DFT results

According to r²SCAN+U, V₄NbMg₄P₁₅O₄₈ (P1) has a bulk modulus of 64 GPa. At the r²SCAN+rVV10 level, Th3N3BrF2 (R-3m) shows a bulk modulus of 73 GPa. According to r2SCAN, V₉S (Cmcm) has a volume of 13.3 Å³/atom. According to r2SCAN, V₇FeAg₇BaF₄₈ (C2/m) has a volume of 14.7 Å³/atom. At the r²SCAN+rVV10 level, the Tl₄SiCS₆(110) surface (P1̄) shows a surface energy of 0.27 J/m2. According to r²SCAN+rVV10, ZnMgO₂ (Cmmm) has a net moment of 0.00 μB/atom. At the an estimate of Ce³⁺'s light (r²SCAN+U ΔSCF and a learned potential's force constants, scaled to measurement) level, La12Sc8Al11BO48 (I-4) shows an estimated energy of Ce³⁺'s 5d-4f emission of 1.77 eV. At the r2SCAN level, Ga₂Sr₂Se₅ (Pna2₁) shows a computed band gap of 2.33 eV. According to HSE06, GaTbBa₂Se₅ (Cmc2₁) (remark: 4f levels left out) has a computed least direct gap of 1.95 eV and a computed band gap with spin-orbit coupling of 1.83 eV. According to HSE06, CdIn2GeN4 (P-42m) has a computed band gap of 0.84 eV. According to r²SCAN+rVV10, defect chalcopyrite Ga₂CdS₄ (I4̄) has a volume of 22.4 Å³/atom. Measurements on it find a volume of 22.37 Å³/atom (diffraction). At the r²SCAN+D4 level, CdF₂·2H₂O (I4̄m2) shows a computed band gap of 4.23 eV. According to PBEsol, rock-salt HfC has a net moment of 0.00 μB/atom. According to r2SCAN, Ta₂HfB₂ (P4₂/mnm) has a volume of 13.1 Å³/atom. At the r2SCAN level, the Mg₂B₃(0001) surface (R3̄m) (slab: large) shows an adsorption energy of H by r2SCAN of -0.25 eV, an adsorption energy of CH3 by r2SCAN of 0.68 eV and an adsorption energy of H less that of CH3 by r2SCAN of -0.93 eV. At the r2SCAN level, the Th₂Rh₂O₇(100) surface (Fd3̄m) shows an ionization energy of 3.23 eV.